Computed values

Cu2InAlO4 (Imm2), -1% biaxial strain in the (100) plane | GGA-PBE | lattice constant a 3.127 Å | lattice constant b 22.79 Å | lattice constant c 5.428 Å | density 5.716 g/cm³ | mean distance to the nearest neighbour 1.895 Å | shortest distance from Al to its first shell of neighbours 1.898 Å
Sb₂Se₂Te, 2D sheet, +1.5% biaxial strain in its plane | GGA-PBE | mean distance to the nearest neighbour 2.944 Å | height between the outermost atoms 6.890 Å | shortest distance from Sb to its first shell of neighbours 2.842 Å | longest distance from Sb to its first shell of neighbours 3.048 Å
tetragonal VPbGe₂ (P4/mmm) | PET-OMat-S (machine-learned potential) | lowest optical phonon at the zone centre (negative if imaginary) -50.06 cm⁻¹
tetragonal SnPbLa₂O₆ (P4/mmm) | vdW-DF-C09 | volume 15.6 Å³ per atom
hexagonal TiSiC₂ (P6₃mc) | AM05 | mean electron mass 0.36 electron masses
trigonal ScGeBi₃Te₇ (P3m1) | HSE | computed band gap 1.18 eV
hexagonal ordered In₀.₅Ga₀.₅S (P-6m2) | optB88-vdW | hole mass (harmonic mean over directions) 0.304 m_e | shear modulus (Hill average) 17.97 GPa | Young's modulus (Hill average) 44.71 GPa | elastic constant C11 85.15 GPa | elastic constant C12 25.36 GPa
tetragonal Pd (I4/mmm) | AM05 | volume 14.6 Å³ per atom [lab value: Pd (Fm-3m): volume = 14.75 Å³/atom (diffraction)]
trigonal Zn₃BeTe₄ (P3m1) | DFT-LDA | volume 25.3 Å³ per atom
WMoO6 (P21/m) | HSE | computed band gap 2.18 eV
orthorhombic Mo₂WSi₆ (C222) | r²SCAN | volume 13.4 Å³ per atom
orthorhombic CrAsO₄ (Cmcm) | SevenNet-0 (machine-learned potential) (remark: not the ground state) | shear modulus (Hill average) 46.47 GPa | Young's modulus (Hill average) 118.7 GPa | Poisson's ratio (Hill average) 0.277 | longitudinal speed of sound in a polycrystal 5.815 km/s | transverse speed of sound in a polycrystal 3.232 km/s | elastic Debye temperature 469.7 K
cubic SnK₂Br₆, at 2 GPa | r²SCAN (remark: doubtful) | hole mass (harmonic mean over directions) 0.952 m_e
HfTiN2 (C2/m) | GGA-PBEsol | density of states within about 0.2 eV of the Fermi level 0.391 states/eV per atom
orthorhombic ordered CdSe₀.₂₅Te₀.₇₅ (Pmm2) | GGA-PBEsol | hole mass (harmonic mean over directions) 0.134 m_e
MoZrCrN3 (P3m1) | MACE-MPA-0 (machine-learned potential) (remark: not the ground state) | elastic constant C44 92.31 GPa | highest zone-centre vibration of the computed cell 475.2 cm⁻¹ | Poisson's ratio (Hill average) 0.351 | longitudinal speed of sound in a polycrystal 6.517 km/s | transverse speed of sound in a polycrystal 3.125 km/s | elastic Debye temperature 479.9 K
trigonal Co₉TiTa₂ (P-3m1) | SevenNet-l3i5 (machine-learned potential) | volume 12.0 Å³ per atom
Ti4W3IrSi8 (Pm) | GGA-PBEsol | density of states within about 0.4 eV of the Fermi level 0.633 states/eV per atom
tetragonal TaSiGe₂ (P-4m2) | r²SCAN | volume 23.3 Å³ per atom
hexagonal PtSrSb (P-6m2), +0.75% biaxial strain in the (0001) plane | PET-OMat-S (machine-learned potential) | volume 27.7 Å³ per atom
alpha-quartz SiO2 (P3221), -2% uniaxial strain along [0001] | Vashishta (force field) | energy relative to the unstrained cell 1.082 meV/atom | uniaxial stress, positive in tension -1.383 GPa
hexagonal InScO₃ (P6₃/mmc) | r2SCAN+rVV10 | computed smallest direct gap 2.654 eV
orthorhombic ordered Ga₀.₂₅Sc₀.₇₅N (Pmm2), at 8 GPa | GGA-PBE | computed smallest direct gap 1.506 eV
tetragonal Zr₃Hf₂CN₄ (I4mm), +1% uniaxial strain along [110] | GGA-PBE | volume 12.2 Å³ per atom